DFT results

Q: What does HSE06@PBE give for GaB5N3Sb3 (C2) (at 3 GPa)?
A: The calculated min. direct gap is 0.858 eV.

Q: What does DFT-PBEsol give for zinc blende ZnTe (remark: without LO-TO splitting)?
A: The highest Γ-point phonon frequency is 182 cm⁻¹.
In the lab, ZnTe (F-43m) shows a highest zone-centre phonon of 176.8 cm⁻¹ (inelastic neutron scattering at room temperature).

Task: estimate the r2SCAN+D3(BJ) result for HfZr2SnSe8 (Cm).
Answer: calculated min. direct gap 0.745 eV

Q: What does DFT-r2SCAN give for W7Mo (P-4m2) (-2% uniaxial strain along [110])?
A: The energy difference ΔE with respect to the unstrained lattice is 6.790 meV atom⁻¹ and the stress along the uniaxial loading direction (positive for tension) is -6.596 GPa.

Task: estimate the PET-OMat-S (machine-learned potential) result for ThSbTe (P4/nmm, no. 129).
Answer: C44 31.85 GPa, polycrystalline Poisson's ratio ν (Hill average) 0.290, longitudinal acoustic velocity (polycrystalline average) 3.612 km/s, speed of sound (shear waves, polycrystal) 1.966 km/s and θ_D from elastic constants 209.7 K

Task: estimate the DFT-PBE result for Bi₂NiCoIn₂ (R3m, no. 160) (+0.75% uniaxial deformation along [0001]).
Answer: mean atomic volume 22.4 Å³ per atom

Q: What does MACE-MPA-0 (machine-learned potential) give for ordered K₀.₅Li₀.₅NbO₃ (R3, no. 146)?
A: The lowest zone-centre optic mode frequency (negative when imaginary) is 45.82 cm⁻¹.

Q: What does PET-OMat-S (machine-learned potential) give for SnCoH₃ (Cmcm, no. 63) (remark: doubtful: it includes the strain energy of another functional's geometry)?
A: The formation energy is 0.15 eV/atom.

Task: estimate the SevenNet-0 (machine-learned potential) result for lanthanum lutetium oxide (P3̄m1, no. 164).
Answer: mean atomic volume 14.5 Å³ per atom

Q: What does DFT (LDA) give for InBN₂ (R3m, no. 160)?
A: The formation energy is -0.37 eV/atom.

Task: estimate the PBEsol+SOC result for ZrTi3Si4 (Cmc21).
Answer: DOS within ~0.4 eV of E_F 0.402 states/eV per atom

Task: estimate the PET-MAD-S 1.6 (machine-learned potential) result for Cd₂SnF₆ (Cmcm, no. 63).
Answer: speed of sound (shear waves, polycrystal) 2.131 km/s and θ_D from elastic constants 296.8 K